At the r²SCAN level, Sc8Ag2Zn in C2/m shows a ħω_p (intraband, unscreened) of 0.96 eV, a lowest unscreened intraband plasma energy over electric-field directions of 0.76 eV, a lowest plasmon energy of 12.54 eV, a plasmonic figure of merit −ε′/ε″ at 633 nm of 0.13, an α$_s$ (opaque sample) of 45 % and a visible light transmission (VLT) through a 10 nm film of 33 %.

According to r²SCAN, Ga$_4$Pd$_2$Mg in No. 136 has a magnitude of the Pd quadrupole coupling constant of 43.1 MHz, a highest zero-field quadrupole resonance frequency of the Pd nuclei of 12.9 MHz, a Ga-site V$_{zz}$ of -9.24 ×10²¹ V/m², an electric field gradient asymmetry η at the gallium nucleus of 0.22, a magnitude of the Ga quadrupole coupling constant of 38.2 MHz and a highest zero-field quadrupole resonance frequency of the Ga nuclei of 19.3 MHz.

According to r2SCAN+rVV10, ThCeNa$_2$Se$_4$ in No. 10 has a D(E$_F$) with spin-orbit interaction of 0.59 per eV per atom.

At the r²SCAN level, Al$_2$Zn$_3$Sr in No. 191 shows an interband part of Im ε(ω) at a photon energy of 3 eV of 13 and an interband part of Im ε(ω) at a photon energy of 5 eV of 3.7.

According to r²SCAN, Cu$_2$Ir$_3$ in No. 166 has a normalized volume derivative of the magnetic moment, (V/M)(dM/dV) of 3.68 and a B of 274 GPa.

At the r2SCAN+U level, FeLiHP$_2$O$_7$ in No. 2 shows a m$_e$* (DOS) of 22 m_0, a N$_c$ at 300 K of 2.6e+21 cm⁻³, a spacing of the two lowest conduction bands in the spin channel of the CBM of 0.01 eV, a valence-band density-of-states effective mass of 21 m_0, an effective valence band density of states (300 K) of 2.4e+21 cm⁻³ and a separation of the two highest valence bands in the VBM spin channel of 0.12 eV.

At the r²SCAN level, K4ScPu3O8 in R-3m shows a ΔE$_f$ of -2.8 eV atom⁻¹.

At the r²SCAN level, VWCr14 in Cmmm shows a vanadium 3d density of states at the Fermi energy per eV per vanadium atom of 0.49, a tungsten 5d density of states at the Fermi energy per eV per tungsten atom of 0.25 and a chromium 3d density of states at the Fermi energy per eV per chromium atom of 0.11.

According to r2SCAN+rVV10 shifted to the HSE06 gap, NaAg2Br2Cl in Cmc21 has a n(0) of 1.79, a clamped-ion dielectric permittivity ε(∞) of 3.20, a 589 nm refractive index of 1.84, an optical birefringence (λ → ∞) of 0.024, a double refraction for 589 nm light of 0.029 and an Abbe number V$_d$ of 21.

According to r²SCAN, Ca2NpIr3 in R-3m has a Ca-site V$_{zz}$ of 0.11 ×10²¹ V/m², an electric field gradient asymmetry η at the calcium nucleus of 0.00, a magnitude of the Ca quadrupole coupling constant of 0.105 MHz and a highest zero-field quadrupole resonance frequency of the Ca nuclei of 0.023 MHz.

At the r²SCAN level, Hf2ZrTaCo8 in R3m shows an unsigned on-site spin magnetic moment (Hf, w/ SOC) of 0.25 μ_B, an unsigned on-site spin magnetic moment (Zr, w/ SOC) of 0.22 μ_B, an unsigned on-site spin magnetic moment (Ta, w/ SOC) of 0.15 μ_B, an unsigned on-site spin magnetic moment (Co, w/ SOC) of 1.37 μ_B and a net spin moment with SOC of 8.74 μB per formula unit.

According to r2SCAN+rVV10, Sr2Zn2Sb3 in C2/m has an average Bader volume of Sr of 20.2 Å3, an average Bader volume of Zn of 18.3 Å3 and an average Bader volume of Sb of 40.8 Å3.

At the r²SCAN level, Ca2MnN2 in C2/m shows an electron effective mass m$_e$* along the b direction of 0.29 m_0, a conduction-band effective mass at 2° from the a axis of 1.6 m_0 and an electron effective mass at 2° from the normal to the ab plane of 7.8 m_0.

According to r²SCAN, K$_3$Rh(C$_2$O$_4$)$_2$Cl$_2$·4H$_2$O in No. 12 has a ratio of bulk modulus to shear modulus of 2.13, a longitudinal speed of sound of 4.05 km/s, a transverse elastic wave velocity v$_t$ of 2.18 km/s, an average sound velocity of 2.43 km/s, a T$_{Debye}$ of 310 K and a minimum lattice contribution to the thermal conductivity of 0.86 W/(m·K).

According to r²SCAN, AgRhHf$_4$ in No. 123 has a D(E$_F$) with spin-orbit interaction of 0.51 per eV per atom.

At the r²SCAN level, Ir$_2$La$_2$Si$_2$C in No. 12 shows a C11 of 246 GPa, a C12 of 66.7 GPa, a C13 of 40.8 GPa, a C22 of 233 GPa, a C23 of 89.6 GPa and a C33 of 170 GPa.

According to r²SCAN, GaAg$_2$Mg$_5$ in No. 55 has a ħω_p (intraband, unscreened) of 5.11 eV, a lowest unscreened intraband plasma energy over electric-field directions of 4.83 eV, a lowest plasmon energy of 11.05 eV, a plasmonic figure of merit −ε′/ε″ at 633 nm of 1.3, an α$_s$ (opaque sample) of 20 % and a visible light transmission (VLT) through a 10 nm film of 18 %.

At the r2SCAN+rVV10 level, RbUTeSe in R3m shows a m$_e$* in the ab plane of 0.35 m_0 and a m$_e$* along c of 1.2 m_0.

According to r²SCAN, NpRhKS$_3$ in No. 63 has a shortest Rh–S bond length of 2.32 Å, a shortest Np–S bond length of 2.69 Å and a shortest K–S bond length of 3.30 Å.

At the r2SCAN+rVV10 level, MnLa$_4$Se$_7$ in No. 8 shows a largest sphere-integrated spin magnetic moment of 4.43 μ_B.

According to r2SCAN+U, CuMn$_5$P$_6$O$_{24}$ in No. 1 has a mean Bader charge on copper atoms of 1.42 e, a mean Bader charge on manganese atoms of 1.94 e, a mean Bader charge on phosphorus atoms of 3.89 e and a mean Bader charge on oxygen atoms of -1.44 e.

According to r²SCAN, MgCuP in P63mc has a conduction-band effective mass of 0.35 m_0.

At the HSE level, BeBa$_2$P$_2$ in No. 72 shows a calculated bandgap energy of 1.1 eV.

According to r2SCAN+rVV10, C$_{22}$H$_{32}$Cl$_2$Cu$_2$N$_6$O$_{10}$ in No. 2 has a per-atom electron population of the occupied N(2p) states of 3.7, a barycentre of the filled part of the N 2p band referenced to the valence band edge E$_v$ of -5.81 eV, a per-atom electron population of the occupied H(1s) states of 0.6, a barycentre of the filled part of the H 1s band referenced to the valence band edge E$_v$ of -6.21 eV, a per-atom electron population of the occupied Cu(3d) states of 9.3 and a barycentre of the filled part of the Cu 3d band referenced to the valence band edge E$_v$ of -2.61 eV.

According to r²SCAN, Mg$_2$Ba$_2$GeSi in No. 99 has an interband part of Im ε(ω) at a photon energy of 3 eV of 17 and an interband part of Im ε(ω) at a photon energy of 5 eV of 5.1.

At the r2SCAN+U level, WAmRa$_2$O$_6$ in No. 225 shows a density of states at the Fermi level of 0.19 per eV per atom.

At the r²SCAN level, HgRb$_2$CsH$_5$ in No. 140 shows a conduction-band effective mass of 0.62 m_0.

According to r2SCAN+rVV10, Hg2Br3F in C2/m has a modulus of rigidity (G) of 5.1 GPa, an elastic modulus (E) of 13.1 GPa, a Poisson ratio of 0.29, a mass density of 6.18 g/cm^3, a B of 7.9 GPa and a universal anisotropy index A^U of 2.2.

According to r²SCAN, Ni$_3$Sc$_2$Si in No. 194 has an interband part of Im ε(ω) at a photon energy of 3 eV of 13 and an interband part of Im ε(ω) at a photon energy of 5 eV of 7.0.

At the r²SCAN level, RuCrV$_2$ in No. 123 shows an interband part of Im ε(ω) at a photon energy of 3 eV of 34 and an interband part of Im ε(ω) at a photon energy of 5 eV of 10.

At the r²SCAN level, Pd$_4$Ni in No. 139 shows a nickel 3d density of states at the Fermi energy per eV per nickel atom of 0.98 and a palladium 4d density of states at the Fermi energy per eV per palladium atom of 0.83.

According to HSE, SnPb$_2$Se$_3$ in No. 71 has a calculated minimum direct band gap of 0.24 eV, a calculated E$_{gap}$ with SO coupling of 0.11 eV and a calculated direct band gap with SOC of 0.11 eV. Experiment gives SnPb2Se3 (alloy, Fm-3m) a band gap of 0.1 eV (film, doped, 2 K, infrared Landau-level magneto-spectroscopy).